lithium silver oxide (LiAg3O2) in No. 72 / GGA-PBEsol / calculated electronic band gap: 0.82 eV
Li-Mg-Hg compound LiMg2Hg in No. 225, in the unit cell of LiMg2Tl / r2SCAN meta-GGA / calculated electronic band gap: 0.00 eV
Ti5NbC3N3 in Cm, -0.8% uniaxial strain along [100] / GGA-PBEsol / calculated electronic band gap: 0.00 eV
InGaN2 in P3m1, +2% biaxial strain in the (0001) plane, other dimensions held / HSE06@PBE / calculated electronic band gap: 1.00 eV [measured: In0.5Ga0.5N (alloy, wurtzite, P63mc): band gap = 1.75 eV (film, 295 K, optical absorption)]
rutile vanadium(IV) oxide in No. 136, +1.2% (001) biaxial strain / GGA-PBE / calculated electronic band gap: 0.00 eV [measured: unstrained VO2 (phase not stated): band gap = 0.67 eV (semiconducting state, below transition)]
tantalum molybdenum oxide (TaMoO4) in No. 113 / GGA-PBEsol / calculated electronic band gap: 0.00 eV
MgAgAs-type LuAuSn, uniaxially strained by -0.8% along [001] / GGA-PBE / calculated electronic band gap: 0.00 eV
wurtzite zinc telluride in No. 186 / PBE+D3 / calculated electronic band gap: 1.50 eV [measured: ZnTe (P63mc): band gap = 2.3 eV (nanostructure, micro-photoluminescence of single nanowires at room temperature)]
C2 In4 Se1 Te1 in No. 160 / r²SCAN+D3(BJ) / calculated electronic band gap: 0.00 eV
As2 P1 Tl1 Zn3 in No. 187, (0001)-plane biaxial strain: +1%, cell clamped out of plane / r2SCAN meta-GGA / calculated electronic band gap: 0.00 eV
Co-Ti compound CoTi in No. 164, in the unit cell of CoAl / rVV10 / calculated electronic band gap: 0.00 eV [measured: unstrained CoTi (Pm-3m): band gap = 0 eV (a metal, no gap)]
Si5C4Ge in R3m, at 2.5 GPa / GGA-PBEsol / calculated electronic band gap: 0.00 eV
ordered In0.5Ga0.5P in No. 156 / r2SCAN meta-GGA / calculated electronic band gap: 1.06 eV [measured: In0.5Ga0.5P (alloy, F-43m): band gap = 1.9 eV (295 K)]
ordered In1.5Ga0.5O3 in No. 146, -1% (0001) biaxial strain / HSE06@PBE / calculated electronic band gap: 3.02 eV
cubic tungstic oxide, +1.5% (001) biaxial strain / HSE06@PBE / calculated electronic band gap: 2.09 eV [measured: unstrained WO3 (phase not stated): band gap = 2.7 eV (indirect, approximate)]
calcium zinc molybdenum oxide (Ca2ZnMoO6) in No. 87 / HSE06@PBE / calculated electronic band gap: 4.20 eV
H12 N6 O4 Pd1 in No. 12 / rev-vdW-DF2 (remark: doubtful: the cells may be in different spin or electronic states, so their differences needn't come from the stated change) / calculated electronic band gap: 0.00 eV
Ga2 Ge2 S3 Se2 in No. 156 / DFT-LDA / calculated electronic band gap: 0.00 eV
palladium nickel silicide (PdNiSi) in No. 189, +1% (11-20) biaxial strain / rVV10 / calculated electronic band gap: 0.00 eV
α-cristobalite-like carbon dioxide in No. 92, at p = 4 GPa / PBE0@PBE / calculated electronic band gap: 9.79 eV
Tl3GeF7 in P4/mbm, -1.6% biaxial strain in the (001) plane / GGA-PBEsol / calculated electronic band gap: 3.40 eV
Ag1 Bi1 Cl1 N1 in No. 160, at p = 2 GPa / r2SCAN meta-GGA / calculated electronic band gap: 0.97 eV
ordered GeS0.5Se0.5 in No. 31, -1.5% (010) biaxial strain / DFT-LDA / calculated electronic band gap: 0.38 eV [measured: unstrained GeS0.5Se0.5 (alloy, Pnma): band gap = 1.38 eV (polarised absorption and photoreflectance)]
silver(I) selenide in No. 63, Pnma starting geometry / HSEsol / calculated electronic band gap: 1.19 eV [measured: Ag2Se (β, orthorhombic, P212121): band gap = 0.15 eV (bulk)]
ceria (cerium(IV) oxide) in No. 225 / r²SCAN0 / calculated electronic band gap: 4.62 eV [measured: band gap = 3.2 eV (fluorite, single crystal, UV-visible absorption)]
Rb2AgI3 in P-3m1, on the lattice of K2AgI3 / HSE06@PBE / calculated electronic band gap: 3.62 eV
lanthanum yttriate in No. 156, +3% uniaxial deformation along [11-20], cell otherwise fixed / HSE06@PBE / calculated electronic band gap: 5.81 eV
Al2 N1 P1 in No. 115, Pm ordered phase, 67% dissimilar pairs / PBE0 / calculated electronic band gap: 0.68 eV
As2 O1 Sr4 in No. 139, in the unit cell of Ba4As2O / GGA-PBE / calculated electronic band gap: 0.78 eV
Mo1 S6 Se2 W3 in No. 8, uniaxially strained by +0.8% along [001] / GFN1-xTB (tight binding) / calculated electronic band gap: 1.78 eV
Cd1 Se1 Te1 Zn1 in No. 156, +3% (10-10) biaxial strain / GGA-PBE / calculated electronic band gap: 0.37 eV
manganese monosulfide in No. 129, at p = 2 GPa / DFT-LDA / calculated electronic band gap: 0.00 eV